DFT results

rhombohedral La2GeSiTe [R3m] / DFT-PBEsol / resistivity at 300 K 47 μΩ cm
orthorhombic YBC [Cmcm] / DFT-r2SCAN / energy of formation -0.5 eV per atom
cubic Ba2MgMoO6 [Fm-3m] / an independent-particle absorption spectrum (r2SCAN, shifted to HSE06's gap) / birefringence at 589 nm 0.000 / refractive index at 589 nm 2.29 / computed height of the onset of absorption above the band gap 0.32 eV
monoclinic Na2LiB3O6 [C2/c], element: Li / a learned potential, harmonic, on a structure that the potential relaxed and DFT didn't / lowest optical phonon at Γ (negative if imaginary) by a learned potential 80 cm⁻¹ / highest phonon at Γ without the LO shift by a learned potential 1597 cm⁻¹ / lowest phonon among the waves that double the cell (negative if imaginary) by a learned potential 40 cm⁻¹ / most imaginary phonon (negative, or 0 if there is none) by a learned potential 0 cm⁻¹ / top of the phonon spectrum by a learned potential 1613 cm⁻¹ / mean phonon frequency by a learned potential 547 cm⁻¹
orthorhombic ScMoB4 [Pbam] / a learned potential, quasi-harmonic to first order, on a structure that the potential relaxed and DFT didn't / mean linear thermal expansion at 300 K by a learned potential 5.1 10⁻⁶/K / mean linear thermal expansion from 300 to 1000 K by a learned potential 6.8 10⁻⁶/K / mean Grüneisen parameter at 300 K by a learned potential 1.28 / thermal pressure coefficient at 300 K by a learned potential 3.44 MPa/K / thermal expansion along a at 300 K by a learned potential 5.6 10⁻⁶/K / thermal expansion along b at 300 K by a learned potential 5.9 10⁻⁶/K
orthorhombic ScSbO4 [Cmmm], temperature: 300 / Boltzmann equation in PET-MAD, on a structure that the potential relaxed and DFT didn't / mean lattice thermal conductivity at 300 K by the Boltzmann equation in a learned potential 32.40 W/(m K) / lattice thermal conductivity in its best direction at 300 K by the Boltzmann equation in a learned potential 49.17 W/(m K) / lattice thermal conductivity in its worst direction at 300 K by the Boltzmann equation in a learned potential 18.37 W/(m K) / ratio of the best direction's lattice thermal conductivity to the worst's at 300 K by the Boltzmann equation in a learned potential 2.68 / mean lattice thermal conductivity with one isotope of each element at 300 K by the Boltzmann equation in a learned potential 32.59 W/(m K) / mean width of the phonons, as a share of their frequency, at 300 K by the Boltzmann equation in a learned potential 1.0 %
Ca2ScO3 [C2/m] / DFT-r2SCAN / net moment 0.0 μB per atom
tetragonal RbFeZnAs2 [I-4m2] / DFT-HSE06 / computed least direct gap 1.10 eV / density 4.83 g/cm³
tetragonal TaMo [P4/nmm] / DFT-r2SCAN / net moment 0.0 μB per atom
tetragonal LaZnPO [P4/nmm], temperature: 300 / DFT-r2SCAN / share of the heat-carrying phonons' scattering that is by four-phonon collisions at 300 K by the Boltzmann equation in r2SCAN 6 % / free path beyond which half of the heat is carried at 300 K by the Boltzmann equation in r2SCAN 28.8 nm
tetragonal Li4RhH4 [I4/m] / DFT-r2SCAN / plasma energy in r2SCAN 4.03 eV / resistivity at 300 K of a square wire 8 nm wide in r2SCAN 21.0 μΩ cm / phonon-limited resistivity at 77 K by Ziman's formula in r2SCAN 1.45 μΩ cm / rise of the phonon-limited resistivity with temperature at 300 K in r2SCAN 0.494 % per K / Drude lifetime of the electrons at 300 K in r2SCAN 19.1 fs / ratio of the highest to the lowest resistivity by direction 2.26
laurionite-type lead hydroxide iodide / DFT-r2SCAN / volume 22 Å³ per atom [lab value: volume 21.56 Å³/atom (diffraction)]
orthorhombic ruthenium ditelluride, temperature: 300 / Boltzmann equation in r2SCAN / mean lattice thermal conductivity at 300 K by the Boltzmann equation in r2SCAN 23.32 W/(m K)
KBrO3 [R3m] / DFT-HSE06 / computed band gap 5.2 eV
rhombohedral Na3AuTe2 [R-3c] / r2SCAN+rVV10 / net moment 0.0 μB per atom
orthorhombic Na2PdCl4 (disodium tetrachloropalladate) [Cmmm] / r2SCAN+rVV10 / volume 23 Å³ per atom [lab value: Na2PdCl4 (P4/ncc): volume 24.56 Å³/atom (diffraction)]
MgPt3 [Pm-3m] / DFT-r2SCAN / plasma energy in r2SCAN 6.68 eV / resistivity at 300 K of a square wire 8 nm wide in r2SCAN 21.2 μΩ cm / phonon-limited resistivity at 77 K by Ziman's formula in r2SCAN 2.49 μΩ cm / rise of the phonon-limited resistivity with temperature at 300 K 0.35 % per K / Drude lifetime of the electrons at 300 K in r2SCAN 8.4 fs / ratio of the highest to the lowest resistivity by direction in r2SCAN 1
orthorhombic ordered Zr0.5Ti0.5O2 [Pca21] / DFT (LDA) / computed band gap 3.2 eV [lab value: Zr0.5Ti0.5O2 (alloy, Pbcn): band gap 3.65 eV (diffuse reflectance at room temperature)]
Cs2GaReO6 [P-1] / DFT-r2SCAN / energy of formation -2.0 eV per atom
tetragonal ordered Mg0.5Zn0.5Rh2Bi [P4/mmm] / DFT-r2SCAN / energy of formation -0.2 eV per atom
monoclinic Be2AlF7 [P21] / r2SCAN, of the electrons alone, at long wavelengths / birefringence 0.008 / refractive index 1.334
orthorhombic ordered KTe0.5Se1.5 [Pnma] / r2SCAN+rVV10 (remark: without LO-TO splitting) / top optical phonon 249 cm⁻¹
TbNiAl [P-62m] / PBEsol, at 300 K with vibrations / volume at 300 K with vibrations by PBEsol 17.83 Å³ per atom [lab value: volume 18.21 Å³/atom (diffraction)]
monoclinic Mg7H12F2 [P2/m] / DFT-HSE06 / energy of formation -0.7 eV per atom